First-principles data

DFT-r2SCAN run on RuCeB2 in No. 62 finished: crystal density = 8.52 g/cm³, E_hull (compound itself excluded from the hull) = -5 meV atom⁻¹, E_coh = 6.28 eV atom⁻¹, electronic DOS g(EF) = 0.21 per eV per atom
HSE06, of the electrons alone, at long wavelengths run on V2TlSbO8 in No. 62 finished: birefringence δ = 0.029, refractive index = 1.893
DFT-HSE06 run on TaZnO3 in No. 2 finished: formation energy = -2.26 eV atom⁻¹
DFT (LDA) run on Heusler Zn2AuCu, compare: structure finished: volume in the local-density approximation = 13.45 Å3/atom, E_f (LDA) = -0.156 eV atom⁻¹ [lab value: volume 14.38 Å³/atom (diffraction)]
DFT-r2SCAN run on W3TiB4 in No. 38, (2 1 1) surface finished: surface energy γ = 2.76 J/m^2
DFT-r2SCAN run on ordered Cd0.2Zn0.8Te0.8S0.2 in No. 82 (remark: no self-trapped carrier was found) finished: self-trapping energy of the hole polaron = 0.00 eV
DFT-r2SCAN run on In4La3Ge in No. 140 finished: theoretical band gap Eg = 0.00 eV
DFT-r2SCAN run on Al3Pu2Si4 in No. 64 finished: crystal density = 6.98 g/cm³, E_hull (compound itself excluded from the hull) = 37 meV atom⁻¹, E_coh = 4.37 eV atom⁻¹, electronic DOS g(EF) = 0.50 per eV per atom
DFT-r2SCAN run on Ir3La in No. 166 finished: V/N = 18.5 Å3/atom
r²SCAN+rVV10 run on GaOs2Th2 in No. 15 finished: V/N = 21.6 Å3/atom
r²SCANh run on ordered Cd0.75Zn0.25S in No. 215 finished: theoretical direct gap Eg^dir = 2.34 eV, theoretical band gap in the presence of spin-orbit coupling = 2.32 eV, crystal density = 4.64 g/cm³, E_hull (compound itself excluded from the hull) = 14 meV atom⁻¹
DFT-r2SCAN run on Ag3Hf5N in No. 193, (10-10) surface finished: E_vac − EF = 4.27 eV
DFT-r2SCAN run on AuSr2Sb in No. 225 finished: G-modulus = 24 GPa, elastic modulus = 60 GPa
r²SCAN+rVV10 run on ordered AgInSe0.5S1.5 in No. 5 finished: formation energy = -0.54 eV atom⁻¹
r²SCAN+U run on CrK2CsO4 in No. 121 finished: crystal density = 3.44 g/cm³, E_hull (compound itself excluded from the hull) = 29 meV atom⁻¹
r²SCAN, harmonic run on AgAl3As2Te2 in P-4m2 finished: lowest Γ-point optical phonon frequency (r2SCAN, negative if imaginary) = 34 cm-1, r2SCAN maximum zone-center phonon frequency without the nonanalytic correction = 377 cm-1, min. cell-doubling phonon freq. (r2SCAN, imaginary as negative) = 23 cm-1, most negative vibrational frequency with the r2SCAN meta-GGA (0 if all frequencies are real) = 0 cm-1, ω_max (r2SCAN) = 378 cm-1, r²SCAN mean phonon frequency = 188 cm-1
DFT-r2SCAN run on Al10ZnO16 in No. 160 finished: formation energy = -3.17 eV atom⁻¹
r²SCAN+rVV10 run on MnNa2F8 in No. 62 finished: theoretical band gap Eg = 0.72 eV
DFT-r2SCAN run on Pd6HfPr in No. 123, (1 1 2) surface, slab: large finished: H adsorption energy (r2SCAN) = -0.83 eV, N adsorption energy (r2SCAN) = 0.39 eV, hydrogen adsorption energy minus nitrogen adsorption energy with the r2SCAN meta-GGA functional = -1.219 eV
DFT-r2SCAN run on Cu2AgPSe4 in No. 121 finished: bulk elastic modulus = 64 GPa
r²SCAN+rVV10 run on Bi5S8 in No. 216 finished: theoretical band gap Eg = 0.00 eV
HSE06, as a correction to r²SCAN+rVV10 run on CdAsP in Pna21, (010) surface (remark: from the mean of two faces 0.6 eV apart; about 1.1 eV less on a face of like energy) finished: IP_HSE06 = 5.68 eV, HSE06 electron affinity = 3.68 eV
r²SCAN+rVV10, against HSE06's band edges run on N6S5 in No. 15, lithium interstitial (Li_i) (remark: relaxed again to a volume 9% smaller than its try's) finished: EC − ED = 1.00 eV, deepest defect level measured from the nearest band edge = 1.00 eV
DFT-r2SCAN run on zircon-type ZrSiO4, (1 0 0) surface finished: adsorption energy (E_ads) of H2O = -1.04 eV
r²SCAN+rVV10 run on Ag8Cu8Zn7HfSn8Se32 in P1 finished: V/N = 24.6 Å3/atom
DFT-r2SCAN run on Sr2Hf3O8 in C2/m finished: hole polaron level depth (ε_pol − E_VBM) = 2.19 eV, self-trapping energy of the hole polaron = 0.796 eV
r²SCANh run on Ti3Zr4Pb8SiO24 in No. 107 finished: net magnetic moment μ = 0.00 μ_B/atom
HSE06 with spin-orbit coupling run on InAg2BSe4 in No. 82 finished: Eg,dir − Eg (HSE06+SOC) = 0.05 eV, HSE06 band gap reduction due to spin-orbit coupling = 0.01 eV
DFT-r2SCAN run on CdPtSi in No. 62 finished: V/N = 16.8 Å3/atom
RPBE run on Pt6Si5 in No. 11, (1 0 2) surface (remark: perhaps lowered by a distortion) finished: surface energy γ = 1.25 J/m^2
DFT-r2SCAN run on MnNi9Ga2 in P4/mmm, (113) surface finished: E_vac − EF = 4.74 eV
the study of adsorption in HSE06 (starting from r²SCAN's structures) run on AgBaP in No. 194, (10-12) surface finished: oxygen adsorption energy calculated with the HSE06 hybrid functional = -0.25 eV, sulfur adsorption energy calculated with the HSE06 hybrid functional = -1.17 eV, difference in adsorption energies (O minus S) at the HSE06 level = 0.92 eV